Computed values

Within DFT-PBEsol, TiMoC (space group I-4m2) (on the lattice of VMoC) is found to have a mean density of states in a window of roughly ±0.2 eV centred on E$_{F}$ of 0.576 states/eV per atom, a direction-averaged Drude plasma frequency of 3.425 eV, a ħω_p,ab of 3.667 eV, a ħω_p,c of 2.879 eV, a directionally averaged resistivity–mean free path product of 13.36 10⁻¹⁶ Ω m² and a ρ$_{0λ}$ within the basal plane of 12.50 10⁻¹⁶ Ω m².
TaCo$_{2}$Al (space group P4/mmm) was studied in AM05, where its mean density of states in a window of roughly ±0.2 eV centred on E$_{F}$ equals 0.709 states/eV per atom and its mean Fermi speed equals 3.737 10⁵ m/s.
Within DFT-PBEsol, D022 TaGa$_{3}$ is found to have a mean density of states in a window of roughly ±0.2 eV centred on E$_{F}$ of 0.194 states/eV per atom, a mean Fermi speed of 3.749 10⁵ m/s, a direction-averaged Drude plasma frequency of 2.704 eV, a ħω_p,c of 2.670 eV, a directionally averaged resistivity–mean free path product of 35.41 10⁻¹⁶ Ω m² and a ρ$_{0λ}$ within the basal plane of 38.12 10⁻¹⁶ Ω m².
Within DFT-PBE, α-elemental gallium is found to have a mean density of states in a window of roughly ±0.2 eV centred on E$_{F}$ of 0.217 states/eV per atom and a mean Fermi speed of 7.931 10⁵ m/s.
Hf$_{4}$CN$_{3}$ (space group Pm$\bar{3}$m) was studied in LAK, where its mean density of states in a window of roughly ±0.2 eV centred on E$_{F}$ equals 0.247 states/eV per atom.
Within DFT-r2SCAN, MgCNi$_{3}$ (space group Pm$\bar{3}$m) is found to have a mean density of states in a window of roughly ±0.2 eV centred on E$_{F}$ of 0.840 states/eV per atom, a direction-averaged Drude plasma frequency of 3.473 eV and a directionally averaged resistivity–mean free path product of 11.01 10⁻¹⁶ Ω m². Experimentally, it has a plasma energy of 2.11 eV (polycrystal, 300 K, Drude-Lorentz fit to infrared conductivity).
CdPb$_{2}$S$_{2}$Se (space group I4/mmm) was studied in DFT-PBE, where its mean density of states in a window of roughly ±0.2 eV centred on E$_{F}$ equals 0.016 states/eV per atom.
Within DFT-r2SCAN, CuAl$_{5}$ (space group P2/m) (using the AgAl$_{5}$ cell parameters) is found to have a mean density of states in a window of roughly ±0.2 eV centred on E$_{F}$ of 0.383 states/eV per atom, a direction-averaged Drude plasma frequency of 9.519 eV and a directionally averaged resistivity–mean free path product of 6.883 10⁻¹⁶ Ω m².
Hf$_{2}$Au (space group I4/mmm) (+0.8% isotropic strain within the (001) plane) was studied in DFT-r2SCAN, where its mean density of states in a window of roughly ±0.2 eV centred on E$_{F}$ equals 0.324 states/eV per atom, its mean Fermi speed equals 5.231 10⁵ m/s, its direction-averaged Drude plasma frequency equals 3.732 eV, its ħω_p,ab equals 4.011 eV, its ħω_p,c equals 3.098 eV and its directionally averaged resistivity–mean free path product equals 22.43 10⁻¹⁶ Ω m².
Within DFT-r2SCAN, alpha-diplatinum silicide is found to have a mean density of states in a window of roughly ±0.2 eV centred on E$_{F}$ of 0.236 states/eV per atom, a mean Fermi speed of 11.17 10⁵ m/s, a direction-averaged Drude plasma frequency of 7.358 eV, a ħω_p,ab of 6.162 eV, a ħω_p,c of 9.298 eV and a directionally averaged resistivity–mean free path product of 11.01 10⁻¹⁶ Ω m².
Within DFT-r2SCAN, C54 titanium disilicide (space group Fddd) (ε_[010] = -0.75%, uniaxial) is found to have a mean density of states in a window of roughly ±0.2 eV centred on E$_{F}$ of 0.337 states/eV per atom, a direction-averaged Drude plasma frequency of 5.391 eV and a directionally averaged resistivity–mean free path product of 12.01 10⁻¹⁶ Ω m². In experiments on unstrained TiSi2 (Fddd), the plasma energy is 4.2 eV (Drude fit to optical constants).
Al (aluminium) was studied in DFT (LDA), where its mean density of states in a window of roughly ±0.2 eV centred on E$_{F}$ equals 0.386 states/eV per atom, its mean Fermi speed equals 15.04 10⁵ m/s, its G$_{VRH}$ equals 34.16 GPa, its Hill-averaged Young's modulus equals 90.32 GPa, its C$_{11}$ equals 124.1 GPa and its C$_{12}$ equals 64.91 GPa. Experimentally, Al (Fm-3m) has a shear modulus of 25 GPa, a Young's modulus of 71 GPa (350 K), a C11 of 106.8 GPa (fcc, single crystal) and a C12 of 61.3 GPa (fcc).